Calculated properties

Compound, Space group, Method, Result, experiment
monoclinic RbAuBr3, C2/m, PBE0, calculated smallest direct gap 2.71 eV; ρ 4.67 g/cm3, -
monoclinic BaLaLuBe2O6, Cm, HSE06, calculated smallest direct gap 5.06 eV, -
monoclinic HgCl, C2/c, HSE06, calculated smallest direct gap 3.36 eV, -
NaSbS2, Pc, HSE06, calculated smallest direct gap 1.23 eV, "NaSbS2 (alloy, Fm-3m): smallest direct gap = 2.0 eV (film, optical absorption)"